First-principles data

BaRhO3 (P63/mmc) was studied in OFR2, where its density of states within about 0.2 eV of the Fermi level equals 0.556 states/eV per atom.
Within vdW-DF3-opt1, ZrMoSi (Pnma, #62) ((001)-plane biaxial strain: +1.5%) is found to have a density of states within about 0.4 eV of the Fermi level of 0.491 states/eV per atom.
Within MACE-MPA-0 (machine-learned potential), Mg₂RuPdZn (Imm2, #44) (remark: doubtful: it relaxed to a cell whose proportions differ from the given one's by over 8%) is found to have a shear modulus (Hill average) of 25.45 GPa, a Young's modulus (Hill average) of 68.77 GPa, a Poisson's ratio (Hill average) of 0.351, a longitudinal speed of sound in a polycrystal of 4.266 km/s, a transverse speed of sound in a polycrystal of 2.043 km/s and an elastic Debye temperature of 263.4 K.
Within r2SCAN meta-GGA, Pt₅LiAg₂ (I4/mmm, #139) ((001)-plane biaxial strain: -1.5%) is found to have a lattice constant a of 3.852 Å, a lattice constant c of 16.21 Å, a density of 16.54 g/cm³, a mean distance to the nearest neighbour of 2.701 Å, a shortest distance from Ag to its first shell of neighbours of 2.724 Å and a longest distance from Ag to its first shell of neighbours of 2.910 Å.
ilmenite CdTiO₃ (R3̄, #148) (under 6 GPa) was studied in r2SCAN meta-GGA, where its volume equals 11.5 Å³ per atom. In experiments on CdTiO3 (R-3) at ambient pressure, the volume is 11.85 Å³/atom (diffraction).
Within PET-OMat-S (machine-learned potential), Pb₅Se₄Te (I4/m, #87) (remark: without LO-TO splitting) is found to have a highest zone-center phonon of 122 cm⁻¹.
Ti₄NiRh (P4/mmm, #123) ((001)-plane biaxial strain: -3%) was studied in r2SCAN meta-GGA, where its volume equals 14.6 Å³ per atom.
LiCo₂Si (Fm3̄m, #225) was studied in DFT-LDA, where its density of states within about 0.2 eV of the Fermi level equals 0.606 states/eV per atom and its mean Fermi velocity equals 3.711 10⁵ m/s.
Within SevenNet-l3i5 (machine-learned potential), MgRh₂CoC (P4/mmm, #123) is found to have a bulk modulus of 210 GPa.
Within vdW-DF-C09, La4GeP2Se (Imma) is found to have a computed band gap of 0.00 eV.
Within r2SCAN meta-GGA, Ti4MoCu3 (P4/mmm) (-0.8% uniaxial strain along [100]) is found to have a magnetic moment of 0.29 μB per atom.
MnFe₄Al₃ (P4/mmm, #123) (+2% [001] uniaxial strain) was studied in DFT-LDA (remark: doubtful), where its magnetic moment equals 0.09 μB per atom.
CaTiF₆ (Fm3̄m, #225) was studied in GLLB-SC (remark: doubtful), where its electron effective mass equals 3.35 electron masses.
Within DFT (PBEsol), AsAuF₆ (Fm3̄m, #225) (at the lattice parameters of SbAuF₆) is found to have an electron effective mass of 0.52 electron masses.
TiSi₃O₈ (P2/m, #10) (+1.5% biaxial strain parallel to (001), zero out-of-plane strain) was studied in optB86b-vdW (remark: doubtful), where its electron effective mass equals 1.13 electron masses.
Within DFT (PBEsol), YRhH₆ (R3̄m, #166) (-3% strain along the [0001] axis, no transverse cell relaxation) is found to have an energy relative to the unstrained cell of 2.971 meV/atom and a uniaxial stress, positive in tension of -4.098 GPa.
Within DFT (PBEsol), FrCrTe₂ (R3̄m, #166) (at the lattice parameters of FrCrSe₂) is found to have an elastic constant C13 of 72.09 GPa, an elastic constant C33 of 135.0 GPa, an elastic constant C44 of 56.15 GPa, a largest spin moment on one atom of 2.899 μB, a Poisson's ratio (Hill average) of 0.339 and a longitudinal speed of sound in a polycrystal of 3.802 km/s.
Within DFT-LDA, a sheet of InBr3 is found to have a hole mass (harmonic mean over directions) of 0.854 m_e.
NbCuAl (Imma, #74) (at the lattice parameters of ZrCuAl) was studied in DFT (PBEsol) (remark: doubtful: two programs disagree under PBEsol), where its density of states within about 0.2 eV of the Fermi level equals 0.594 states/eV per atom.
Li3SbO4 (C2/m) was studied in optPBE-vdW, where its electron effective mass equals 0.45 electron masses.
Within PET-OMat-S (machine-learned potential), Ni₄Au₂Ag₃ (C2/m, #12) is found to have a bulk modulus of 138 GPa.
A15 V₃Co (-3% [001] uniaxial strain) was studied in HSE06 hybrid DFT, where its computed band gap equals 0.00 eV.
Within r2SCAN+D3(BJ), C₈H₂₆Al₂N₄ (P1̄, #2) (under 1.5 GPa) is found to have a longest distance from Al to its first shell of neighbours of 1.582 Å and a change in volume of -9.171 %.
In₄BP₅ (R3m, #160) was studied in DFT (PBEsol), where its volume equals 22.6 Å³ per atom.